Calculated properties

Compound	Symmetry	Case	lab value	Method	Remark	Result
Ac₂ThO₄Te	P4/mmm, no. 123	-	-	r2SCAN	-	hole mass in the heaviest direction 15.15 mₑ; holes' distance to the next band at their edge 0.00 eV; electrons' least distance to the next band, among the states near their edge 0.47 eV; holes' least distance to the next band, among the states near their edge 0.00 eV; distance from the electrons' edge to the other spin's 0.00 eV; distance from the holes' edge to the other spin's 0.00 eV
PtSeS	P3m1	-	-	r2SCAN+rVV10	-	density 8.55 g/cm³; cohesive energy 4.40 eV/atom
KBaN	F-43m	-	-	r2SCAN	-	formation energy -0.07 eV/atom
KNb₄O₅F	P4/mmm, no. 123	-	-	r2SCAN	-	net magnetic moment 0.00 μB/atom
AlPN₂	Cc, no. 9	-	-	r2SCAN	-	volume 13.0 Å³/atom
LiSbS₂	C2/c, no. 15	-	-	r2SCAN+rVV10 with independent particles and HSE06's gap, where absorption reaches 1 per μm	by direct transitions alone, 0.39 eV above the indirect gap	photon energy at which absorption reaches 1 per μm 1.02 eV
RbBiO₂	R3̄m, no. 166	-	-	r2SCAN	-	net magnetic moment 0.00 μB/atom
high-temperature cubic potassium chlorate(VII)	-	-	volume 17.37 Å³/atom (diffraction)	r2SCAN+rVV10	-	volume 16.6 Å³/atom
Li₃Sb(BO₃)₂	P2₁/c, no. 14	-	-	r2SCAN	-	formation energy -2.16 eV/atom
RbSr(CO3)F	P-6m2	wavelength: 1064	-	crystal optics for second-harmonic generation (PBE's bands, shifted to HSE06's gap)	-	birefringence at 1064 nm 0.094; shortest phase-matched harmonic 216 nm
chalcopyrite CdSiAs2	I-42d	-	-	r2SCAN+rVV10	-	mean mass of the heavier carrier 0.29 mₑ
KSbTe₂	R3̄m, no. 166	-	-	r2SCAN+rVV10	-	density 4.93 g/cm³; energy above competing phases -12 meV/atom; cohesive energy 2.79 eV/atom
Li₂PtAu	P4/mmm, no. 123	-	-	r2SCAN	-	resistivity at 300 K of a square wire 8 nm wide in r2SCAN 12.0 μΩ cm
Pb₄SeBr₆	Cm, no. 8	-	Pb4SeBr6 (Imm2): optical gap 1.6 eV (single crystal, 298 K, approximate value, reflectance)	r2SCAN	-	calculated band gap 2.39 eV
Th₂O₂NF	R3̄m, no. 166	-	-	r2SCAN	-	formation energy -3.65 eV/atom
CaHf2S4	R-3m	-	-	r2SCAN+rVV10	-	highest plasma frequency of any direction 4.90 eV; difference between the highest and the lowest plasma frequency 4.05 eV